Computed values

Task: estimate the DFT-PBEsol result for In2AsSb (P-4m2) (remark: without LO-TO splitting).
Answer: highest zone-center phonon frequency 197 cm-1

Q: What does PET-MAD-S 1.6 (machine-learned potential) give for ScIn2AlN4 (P3m1) (on the lattice of ScIn2GaN4) (remark: without LO-TO splitting)?
A: The highest zone-center phonon frequency is 728 cm-1.

Task: estimate the DFT (LDA) result for O7SZn4 (#216) (remark: without LO-TO splitting).
Answer: highest zone-center phonon frequency 717 cm-1

Q: What does SevenNet-0+D3(BJ) (machine-learned potential) give for ordered Ga0.75Al0.25As (#156) (under uniaxial strain of +3.6% in the [0001] direction) (remark: without LO-TO splitting)?
A: The highest zone-center phonon frequency is 302 cm-1.

Task: estimate the DFT-PBEsol result for ordered Sr0.5Ca0.5NbO3 (#123) (remark: without LO-TO splitting).
Answer: highest zone-center phonon frequency 684 cm-1

Task: estimate the DFT-PBE result for GaAl3N4 (P-43m) (remark: without LO-TO splitting).
Answer: highest zone-center phonon frequency 692 cm-1

Task: estimate the r2SCAN+rVV10 result for ordered PbSe0.5Te0.5 (#160) (remark: without LO-TO splitting).
Answer: highest zone-center phonon frequency 163 cm-1

Task: estimate the DFT-PBE result for ordered In0.5Al0.5P0.5As0.5 (#25) (remark: without LO-TO splitting).
Answer: highest zone-center phonon frequency 383 cm-1

Task: estimate the EAM (force field) result for NiFe (Pm-3m) (remark: without LO-TO splitting).
Answer: highest zone-center phonon frequency 265 cm-1

Q: What does DFT-PBEsol give for a two-dimensional structure of BrCuTe2 (cell parameters taken from CuTe2Cl) (remark: without LO-TO splitting)?
A: The highest zone-center phonon frequency is 190 cm-1.

Task: estimate the SevenNet-0 (machine-learned potential) result for Ge2O6SiZr (#123) (remark: without LO-TO splitting).
Answer: highest zone-center phonon frequency 961 cm-1

Task: estimate the EAM (force field) result for MoNiTaW (#216) (remark: without LO-TO splitting).
Answer: highest zone-center phonon frequency 206 cm-1

Task: estimate the WC result for L12 Fe3Ga (under uniaxial strain of -2.4% in the [001] direction) (remark: without LO-TO splitting).
Answer: highest zone-center phonon frequency 313 cm-1

As measured, unstrained GaAs (F-43m) has a highest zone-centre phonon of 269.1 cm⁻¹ (polycrystal, 295 K, micro-Raman).
Task: estimate the GFN1-xTB (tight binding) result for zinc-blende gallium monoarsenide (-3% strain along [001], no Poisson relaxation) (remark: without LO-TO splitting).
Answer: highest zone-center phonon frequency 226 cm-1

Q: What does PET-MAD-S 1.6 (machine-learned potential) give for trimagnesium diphosphide (#164) (remark: without LO-TO splitting)?
A: The highest zone-center phonon frequency is 346 cm-1.

Q: What does PET-OMat-S (machine-learned potential) give for Na4Co4PAs3 (Pmm2) (remark: without LO-TO splitting)?
A: The highest zone-center phonon frequency is 359 cm-1.

Q: What does DFT (LDA) give for ordered Cd0.5Zn0.5SnO3 (#146) (remark: without LO-TO splitting)?
A: The highest zone-center phonon frequency is 619 cm-1.

Q: What does SevenNet-l3i5 (machine-learned potential) give for Ba2Nb2O7 (#36) (remark: without LO-TO splitting)?
A: The highest zone-center phonon frequency is 834 cm-1.

Q: What does MACE-MPA-0 (machine-learned potential) give for AuNa5Sb2 (#166) (remark: without LO-TO splitting)?
A: The highest zone-center phonon frequency is 180 cm-1.

Task: estimate the DFT-PBEsol result for FeLiP (#129) (under uniaxial strain of +1.5% in the [001] direction) (remark: without LO-TO splitting).
Answer: highest zone-center phonon frequency 423 cm-1

Task: estimate the DFT-r2SCAN result for a two-dimensional structure of tungsten(IV) selenide (biaxially strained in plane by -0.5%) (remark: without LO-TO splitting).
Answer: highest zone-center phonon frequency 309 cm-1

Task: estimate the PET-MAD-S 1.6 (machine-learned potential) result for CCu6Se (#187) (remark: without LO-TO splitting).
Answer: highest zone-center phonon frequency 707 cm-1

Q: What does DFT-r2SCAN give for GeTi (#216) (remark: without LO-TO splitting)?
A: The highest zone-center phonon frequency is 260 cm-1.

Measurements on CdTe (F-43m) find a highest zone-centre phonon of 141 cm⁻¹ (Raman scattering).
Q: What does WC give for sphalerite-type cadmium(II) telluride (remark: without LO-TO splitting)?
A: The highest zone-center phonon frequency is 142 cm-1.

Q: What does PET-OMat-S (machine-learned potential) give for CdHgMn2S4 (P3m1) (remark: not the ground state; without LO-TO splitting)?
A: The highest zone-center phonon frequency is 298 cm-1.

Q: What does DFT-PBE give for a two-dimensional structure of BiIn3Se2Te4 (remark: without LO-TO splitting)?
A: The highest zone-center phonon frequency is 190 cm-1.

Task: estimate the DFT-PBE result for rock-salt yttrium monoarsenide (under uniaxial strain of -1.5% in the [001] direction) (remark: without LO-TO splitting).
Answer: highest zone-center phonon frequency 196 cm-1

Q: What does MACE-MPA-0 (machine-learned potential) give for Sb3Al3N2As4 (P3m1) (remark: without LO-TO splitting)?
A: The highest zone-center phonon frequency is 575 cm-1.

Task: estimate the PET-OMat-S (machine-learned potential) result for 4H-Ag (P63/mmc) (remark: without LO-TO splitting).
Answer: highest zone-center phonon frequency 158 cm-1

Experimentally, Si0.5Ge0.5 (diamond-type random alloy, Fd-3m) has a highest zone-centre phonon of 490 cm⁻¹ (film, 300 K, Raman scattering).
Q: What does DFT-PBEsol give for zinc-blende Si0.5Ge0.5 (remark: without LO-TO splitting)?
A: The highest zone-center phonon frequency is 406 cm-1.

Q: What does DFT-PBE give for CsCl-type AuLu (remark: without LO-TO splitting)?
A: The highest zone-center phonon frequency is 81 cm-1.

When unstrained S (orthorhombic (rhombic), Fddd) is measured, the highest zone-centre phonon is 477 cm⁻¹ (100 K, Raman-active Ag internal mode, Raman scattering).
Q: What does PBE+D3(BJ) give for elemental sulfur (#154) (under uniaxial strain of +1.5% in the [1-100] direction) (remark: without LO-TO splitting)?
A: The highest zone-center phonon frequency is 461 cm-1.